Computed values

[DFT-PBEsol] PbBi2Te4 (I-4m2), at 3 GPa: cell volume per atom = 32.8 Å³/atom
[MACE-MPA-0 (machine-learned potential)] HfO8V3 (Immm), pressure: 3 GPa: cell volume per atom = 10.8 Å³/atom
[DFT-r2SCAN] C16 Zr2Ni (I4/mcm): cell volume per atom = 18.3 Å³/atom; vs expt.: volume = 18.32 Å³/atom (diffraction)
[MACE-MPA-0 (machine-learned potential)] Cd6SeTe5 (P3m1): cell volume per atom = 35.8 Å³/atom
[SevenNet-0 (machine-learned potential)] CNTi4W2 (P-3m1): cell volume per atom = 13.3 Å³/atom
[GFN1-xTB (tight binding)] ordered Mo0.75W0.25Se2 (Pmm2): cell volume per atom = 19.7 Å³/atom
[PBE+D4] Ga3InSe2Te2 (P3m1): cell volume per atom = 28.2 Å³/atom
[SevenNet-0+D3(BJ) (machine-learned potential)] alpha-Mg3Sb2, -1% (10-10) biaxial strain: cell volume per atom = 25.1 Å³/atom; vs expt.: unstrained Mg3Sb2 (P-3m1): volume = 26.18 Å³/atom (diffraction)